Simulation summary

ordered Hf₀.₅Zr₀.₅O₂ in P2₁/m by GGA-PBEsol → V/N 11.5 Å3/atom
Al8C3Sn3 in C2/m, at 7.5 GPa by r²SCAN → electronic density of states near the Fermi level (within about 0.4 eV) 0.229 states/eV per atom
ZrO₂ in Pca2₁, -2% isotropic strain within the (001) plane by GGA-PBE → calculated Eg^dir 3.769 eV [expt.: unstrained ZrO2 (monoclinic, P21/c): smallest direct gap 5.3 eV (electron energy loss spectroscopy)]
SrHfSi3O9 in P-6c2 by MACE-MPA-0 (machine-learned potential) → single-crystal elastic constant C44 52.89 GPa, Poisson's ratio from the Hill-averaged bulk and shear moduli 0.283, polycrystalline P-wave velocity 6.423 km s⁻¹, vt (polycrystal) 3.532 km s⁻¹, Debye temperature ΘD from the average sound velocity 486.2 K
LaYAl₂O₆ in P4/mmm, shear strain of +1.5% between the [110] and [001] directions by GGA-PBEsol → me* 0.50 m_0
ordered SrHf₀.₅Zr₀.₅SO₂ in I4/m by LDA → calculated Eg^dir 2.534 eV
CsCl-type CsBr in Pm-3m by PBEsol+D3(BJ) → mh* (harmonic average over directions) 0.927 m_0
InBNP in P3m1, -0.8% isotropic strain within the (0001) plane by PET-MAD-S 1.6+D3(BJ) (machine-learned potential) → V/N 13.5 Å3/atom